DFT results

Within vdW-DF2, BeTe [F-43m] is found to have a lattice constant a of 5.779 Å. As measured, it has a = 5.63 Å (zincblende).

Within DFT-LDA, BaGd2ZnO5 [Pnma] is found to have a lattice constant a of 12.251 Å, a lattice constant b of 5.666 Å and a lattice constant c of 7.014 Å. In the lab, it shows a = 12.497, b = 5.776, c = 7.16 Å (diffraction, on the paper's own axes).

Within B3LYP, scheelite-type KIO4 is found to have a lattice constant a of 5.859 Å and a lattice constant c of 12.874 Å. Measurements on it find a = 5.731, c = 12.605 Å (scheelite, 303 K, X-ray powder diffraction).

Within vdW-DF3-opt2, hexagonal perovskite Ba5Nb4O15 is found to have a lattice constant a of 5.797 Å and a lattice constant c of 11.769 Å. When it is measured, a = 5.795, c = 11.788 Å (298 K, diffraction).